Simulation summary

## Li3Cr2O5 (P1)
r²SCAN+U results
volume: 8.4 Å³ per atom

## TaCo₃BeB (P6/mmm, hexagonal)
r2SCAN results
volume: 10.1 Å³ per atom

## (N3S4)(Br3) (P21/m)
r²SCAN+D4 results
volume: 25.5 Å³ per atom

## Lu₃CuO₅ (R3m, rhombohedral)
r2SCAN results
volume: 13.8 Å³ per atom

## RbCuCoF₆ (C2/c, monoclinic)
r2SCAN results
volume: 14.8 Å³ per atom

## BaBi₂O₆ (P3̄1m, trigonal)
r²SCANh results
volume: 17.3 Å³ per atom

## V₂FeH₆ (Fm3̄m, cubic)
r2SCAN results
volume: 6.4 Å³ per atom

## Cu2CdO2 (I-42d)
r2SCAN results
volume: 14.5 Å³ per atom

## Fe2O3 (Cm)
r²SCAN+U results
volume: 11.1 Å³ per atom
observed: Fe2O3 (R-3c): volume 10.06 Å³/atom (diffraction)

## K₂MnAuF₈ (C2/m, monoclinic)
r²SCAN+U+rVV10 results
volume: 15.1 Å³ per atom

## YThTeBr₅ (Pm, monoclinic)
r²SCAN+rVV10 results
volume: 30.9 Å³ per atom

## ScOI (Pmmn)
HSE06+D3 results
volume: 22.0 Å³ per atom